- As₂GeO₅ (Cmc2₁, no. 36): MACE-MPA-0 (machine-learned potential) formation energy -1.45 eV/atom
- MgCdSSe (Pmn2₁, no. 31): PBEsol formation energy -0.95 eV/atom
- Zr₂Hf₂GeSi (C2, no. 5): BLYP (remark: doubtful: it includes the strain energy of another functional's geometry) formation energy -0.55 eV/atom
- HfScS (P4/nmm, no. 129): r2SCAN formation energy -1.33 eV/atom
- sodium hydrogen selenide (I4mm, no. 107): vdW-DF2 formation energy -0.68 eV/atom; vs observed: NaHSe (phase not stated): formation enthalpy = -27.8 kcal/mol (298 K)
- PbCd3Se2Te2 (Cm): r2SCAN formation energy -0.53 eV/atom
- GaNi₂Ti₃ (P4/mmm, no. 123): vdW-DF-cx formation energy -0.42 eV/atom
- NaLi3Cl3Br (Pm-3m): PBEsol formation energy -1.80 eV/atom
- Mo2O3 (R-3c): PBEsol formation energy -1.82 eV/atom
- PdFe₃N (Pm3̄m, no. 221): MS-PBEl formation energy -0.07 eV/atom
- CdZn₃SSe₂Te (Pm, no. 6): SCAN (remark: doubtful: it includes the strain energy of another functional's geometry) formation energy -0.66 eV/atom
- TiZr₂NbN₄ (Pmm2, no. 25): r2SCAN+SOC (remark: doubtful: it includes the strain energy of another functional's geometry) formation energy -1.71 eV/atom
- SnNaP (P6₃mc, no. 186): PET-MAD-S 1.6+D3(BJ) (machine-learned potential) formation energy -0.42 eV/atom
- Cd3Zn2S5 (I-4m2): PET-OMAD-S (machine-learned potential) formation energy -0.70 eV/atom
- Sn₂SiGe (Imm2, no. 44): PET-MAD-S 1.6 (machine-learned potential) formation energy 0.09 eV/atom
- BeMgCsF₅ (P1, no. 1): MS2 (remark: doubtful: it includes the strain energy of another functional's geometry) formation energy -3.22 eV/atom
- NbMoAl10 (P312): r2SCAN formation energy -0.26 eV/atom
- Sn₂Ag (Pnnm, no. 58): rev-vdW-DF2 (remark: doubtful: it includes the strain energy of another functional's geometry) formation energy 0.16 eV/atom
- SrGeSn₂O₆ (Imm2, no. 44): PBEsol formation energy -1.85 eV/atom
- Hg₅MgSe₄Te₂ (P31m, no. 157): optB88-vdW (remark: doubtful: it includes the strain energy of another functional's geometry) formation energy -0.41 eV/atom
- Ni₂Pt₂V (C2/m, no. 12): LDA (remark: doubtful: it includes the strain energy of another functional's geometry) formation energy -0.33 eV/atom
- SnCu₂SeTe₂ (Cmc2₁, no. 36): PBEsol formation energy -0.12 eV/atom
- KVTe3 (C2221): MACE-MPA-0 (machine-learned potential) formation energy -0.55 eV/atom
- yttrium tantalate (P4/nbm, no. 125): rev-vdW-DF2 (remark: doubtful: it includes the strain energy of another functional's geometry) formation energy -3.47 eV/atom; vs observed: YTaO4 (M' monoclinic, P2/c): formation enthalpy = -2067 kJ/mol (powder, 298 K, oxide melt solution calorimetry with literature oxide enthalpies)
- ScRu2P2 (I4/mmm): r2SCAN formation energy -1.05 eV/atom
- SnCaCu₂SSe₃ (Cm, no. 8): vdW-DF (remark: doubtful: it includes the strain energy of another functional's geometry) formation energy -0.68 eV/atom
- AlRhZnTa (F4̄3m, no. 216): optB88-vdW (remark: doubtful: it includes the strain energy of another functional's geometry) formation energy -0.31 eV/atom
- NiAlW₂ (Pmm2, no. 25): HSE06 formation energy 0.17 eV/atom
- copper germanide (I4/mmm, no. 139): WC formation energy 0.01 eV/atom
- VNi (P4/mmm): PBEsol formation energy -0.21 eV/atom
- RaAuTeF (P4/nmm): LDA formation energy -1.91 eV/atom
- Y2PtAg (Fm-3m): PBEsol formation energy -0.77 eV/atom